Simulation summary

Calculations on Cu2TaNbO6 in R32 with DFT (LDA) yield an average electron effective mass of 0.56 m₀.

With DFT (LDA), we obtain for ordered Cd0.5Hg0.5Te in P3m1 (remark: without LO-TO splitting) a highest phonon wavenumber at q = 0 (without LO–TO splitting) of 152 1/cm.

Calculations on CaSrMn2O6 in P4/mmm with LAK (remark: not the ground state) yield a magnetization M of 0.62 μB per atom.

With optB88-vdW, we obtain for Ca2BiTaO6 in I4/m (P = 4 GPa) a V/N of 13.9 Å³ per atom.

With DFT-PBEsol, we obtain for MgPdZn in Imma (on the lattice of MgNiZn) a mean density of states in a window of roughly ±0.2 eV centred on EF of 0.321 states/eV per atom.

Calculations on TiRhCoAl in Pmmm with LDA (VWN) yield a theoretical electronic band gap of 0.00 eV.

With DFT (r2SCAN), we obtain for Pd2GeSi2 in I4/mmm a mean density of states in a window of roughly ±0.2 eV centred on EF of 0.310 states/eV per atom.

Calculations on TiPtSi4 in Amm2 (on the lattice of TiNiSi4) with rSCAN yield a mean density of states in a window of roughly ±0.2 eV centred on EF of 0.504 states/eV per atom.

With DFT (r2SCAN), we obtain for Rh3PtNi2Al6 in P4mm (biaxially strained by -1.5% in the (001) plane) a lattice constant a of 2.909 Å, a unit cell dimension c of 18.25 Å, a calculated density of 8.422 g/cm³, a mean nearest-neighbor separation of 2.537 Å, a shortest Pt nearest-neighbour distance of 2.660 Å and a maximum first-shell Pt–neighbour separation r_max of 3.226 Å.

Calculations on cesium silver bismuth chloride double perovskite in Fm-3m (biaxially strained by -3.6% in the (111) plane) with DFT-PBE yield a V/N of 31.7 Å³ per atom. As measured, unstrained Cs2AgBiCl6 (Fm-3m) has a volume of 31.43 Å³/atom (293 K, diffraction).

With MACE-MPA-0 (machine-learned potential), we obtain for K5AgS3 in P-62m a V/N of 33.1 Å³ per atom.

Calculations on wurtzite zinc oxide (biaxially strained by -3% in the (0001) plane) with WC yield a theoretical electronic band gap of 0.84 eV. In the lab, unstrained ZnO (P63mc) shows a band gap of 3.2 eV (bulk).